formula & space group & case & functional & remark & result & measured \\
\hline
WZrCuO6 & P4_2nm & +1% isotropic strain within the (110) plane & PET-OMat-S (machine-learned potential) & - & volume 12 Å³ per atom & - \\
Ga2SbB3N6 & P3m1 & - & PET-OMat-S (machine-learned potential) & - & lowest optical phonon frequency at Γ (imaginary shown as negative) 35.43 cm^-1 & - \\
NbZr2O6 & P-3m1 & +2% isotropic strain within the (0001) plane & PBE & - & density of electronic states g(E) within roughly 0.2 eV on either side of the Fermi level 0.662 states/eV per atom; average in-plane normal stress (+ tensile, − compressive) 4.937 GPa & - \\
Hf5S6Se4 & P3m1 & +2% biaxial strain in the (0001) plane & LDA & - & calculated VBM–CBM gap 0.3 eV & unstrained HfS1.2Se0.8 (alloy, CdI2-type layered hexagonal, P-3m1): band gap = 1.66 eV (300 K, optical absorption) \\
CrAlC & R-3m & - & LDA & - & density of electronic states g(E) within roughly 0.2 eV on either side of the Fermi level 0.809 states/eV per atom & - \\
C40 VGe2 & P6422 & - & PBEsol & - & volume 14 Å³ per atom & - \\
Zr2SrBaO6 & Imm2 & fixed BaSrTi2O6 cell & PBEsol & - & ⟨dNN⟩ 2.082 angstrom; avg. NN distance at the Zr site (6 neighbors) 2.009 angstrom & - \\
CuTi & P-6m2 & external pressure of 3 GPa & EAM (force field) & doubtful: it relaxed to a cell whose proportions differ from the given one's by over 8% & volume 15 Å³ per atom & CuTi (P4/mmm) at ambient pressure: volume = 14.08 Å³/atom (diffraction) \\
nickel monoaluminide (NiAl) & R-3m & +0.8% strain applied along the [1-100] axis & PBE & - & density of electronic states g(E) within roughly 0.2 eV on either side of the Fermi level 0.396 states/eV per atom; mean Fermi velocity ⟨vF⟩ 6.346 10⁵ m/s & - \\
AuLiI4 & P2_1/c & +1.5% isotropic strain within the (001) plane & PBE+D3(BJ) & - & electron effective mass 0.53 m_e & - \\
ordered GaTe0.125Se0.875 & P3m1 & -1.6% isotropic strain within the (0001) plane & PBE+D3(BJ) & - & volume 25 Å³ per atom & - \\
NiPt7Si8 & Pm & - & PET-OMat-S (machine-learned potential) & - & volume 15 Å³ per atom & - \\
zirconium silicon sulfide (ZrSiS) & P4/nmm & +2.4% biaxial (001) strain at constant perpendicular cell length & PBE & - & strain energy 18.72 meV atom⁻¹; average in-plane normal stress (+ tensile, − compressive) 6.975 GPa & - \\
GeSi5 & P3m1 & - & WC & - & calculated VBM–CBM gap 0.5 eV & - \\
AlMo & Cmmm & +4.5% strain applied along the [100] axis & LDA & - & density of electronic states g(E) within roughly 0.2 eV on either side of the Fermi level 0.663 states/eV per atom & - \\
Mn2AsPS6 & - & sheet, +6% biaxial strain in its plane & r2SCAN & - & ⟨dNN⟩ 2.282 angstrom; vertical height h between the lowest and highest atoms 2.945 angstrom; shortest Mn nearest-neighbour distance 2.453 angstrom; maximum distance from Mn to its first-shell neighbors 2.735 angstrom & - \\
B2AlP2As & P3m1 & +2.4% uniaxial strain along [0001] & PBE & - & ⟨ε⊥⟩ -0.360 % & - \\
WSiC2 & P63mc & - & PET-OMat-S (machine-learned potential) & - & volume 12 Å³ per atom & - \\
cobalt(II) bromide (CoBr2) & - & 2D sheet & PBEsol & - & electron work function 5.7 eV & - \\
Cu7Ag2NiPt2 & Pmm2 & +1% isotropic strain within the (001) plane & r2SCAN & - & calculated VBM–CBM gap 0.0 eV & - \\
MoVSi4 & Cmmm & - & PBEsol & - & calculated density 5.551 g/cm^3; ⟨dNN⟩ 2.561 angstrom; length of lattice vector a 4.466 angstrom; unit-cell edge length b 7.789 angstrom; c lattice constant 4.459 angstrom; avg. NN distance at the V site (10 neighbors) 2.579 angstrom & - \\
wurtzite lithium chloride & - & +4.5% shear, axes [0001] and [11-20] & PBEsol & - & ⟨dNN⟩ 2.351 angstrom; shortest Cl nearest-neighbour distance 2.351 angstrom; maximum distance from Cl to its first-shell neighbors 2.361 angstrom & - \\
TiSeTe & - & sheet & rVV10 & doubtful & electron work function 5.0 eV & - \\
Os2Hf Laves phase & - & - & PET-MAD-S 1.6 (machine-learned potential) & - & volume 16 Å³ per atom & - \\
CrTaC2 & R-3m & spins ferromagnetic & PBEsol & - & calculated VBM–CBM gap 0.0 eV & - \\
KSn2PCl6 & P4/mmm & - & PET-OMAD-S (machine-learned potential) & without LO-TO splitting & top zone-centre optical mode 206 cm^-1 & - \\
Mn2LiNaS4 & Pmm2 & - & SevenNet-l3i5 (machine-learned potential) & not the ground state & volume 18 Å³ per atom & - \\
BiSbSTe2 & - & 2D sheet & revPBE+D3(BJ) & - & lowest optical phonon frequency at Γ (imaginary shown as negative) 44.63 cm^-1 & - \\
InSc4LaN6 & C2/m & - & PBEsol & - & calculated density 5.667 g/cm^3; ⟨dNN⟩ 2.197 angstrom; length of lattice vector a 5.636 angstrom; unit-cell edge length b 10.10 angstrom; c lattice constant 5.620 angstrom; β angle of the conventional unit cell 108.6 ° & - \\
silicon (Si) & Ia-3 & - & spline MEAM (force field) & - & K0 165 GPa & bulk modulus = 117 GPa (Si-III (bc8), pressure derivative fixed at 5, compression) \\
ordered InP0.8As0.2 & Imm2 & - & PBE & - & lowest optical phonon frequency at Γ (imaginary shown as negative) 48.81 cm^-1 & - \\
tantalum disulfide (TaS2) & - & 2D sheet, in-plane strain: +2%, biaxial & PBEsol & - & lowest optical phonon frequency at Γ (imaginary shown as negative) 216.5 cm^-1 & - \\